crystal; symmetry; case; expt.; method; remark; result
C3Si5; R3m; -; -; PET-OMAD-S (machine-learned potential); -; formation enthalpy 0.13 eV per atom
Fe₈NbHf₃; P3m1, no. 156; -0.8% strain applied along the [0001] axis; -; SevenNet-l3i5 (machine-learned potential); -; "total energy per atom referenced to zero strain 0.521 meV per atom; uniaxial stress (tension positive) -1.501 GPa"
Ga3AsSb2; Imm2; on the lattice of In3AsSb2; -; PBEsol; -; calculated VBM–CBM gap 0.00 eV
GeSi3; R3m; -; -; PBE; -; cell volume per atom 21.2 Å³ per atom
PbNa₂NP; P4/mmm, no. 123; -; -; PBE; -; lowest zone-center optical phonon frequency (negative if imaginary) -108.6 1/cm
BC8 Si; -; (001) plane strained biaxially by -1%; unstrained Si (diamond cubic, Fd-3m): highest zone-centre phonon 520 cm⁻¹ (single crystal, micro-Raman); LDA; without LO-TO splitting; highest-frequency Γ mode without LO–TO splitting 483 1/cm
LiInO2; P4/mmm; started as P4/mmm; -; r2SCAN; -; formation enthalpy -1.59 eV per atom
ZnCl₂; -; two-dimensional (2D) nanosheet, biaxially strained in plane by -1%; -; revPBE+D3(BJ); -; lowest zone-center optical phonon frequency (negative if imaginary) 120.3 1/cm